Computed values

## Fe5Sc3O12 (P1)
PBE results
largest atom-resolved magnetic moment: 3.67 μB
magnetization: 0.80 T
FM stabilisation energy against the most favourable competing order: -256 meV per magnetic atom

## NaCu4Sb2 (R-3m)
r2SCAN+rVV10 results
V/N: 18.5 Å³/atom

## V2FeBe3 (P63/mmc), no spin
r2SCAN results
V/N: 10.0 Å³/atom

## BN (P63mc)
r2SCAN+rVV10 results
V/N: 5.9 Å³/atom
lab value: BN (F-43m): volume = 5.91 Å³/atom (diffraction)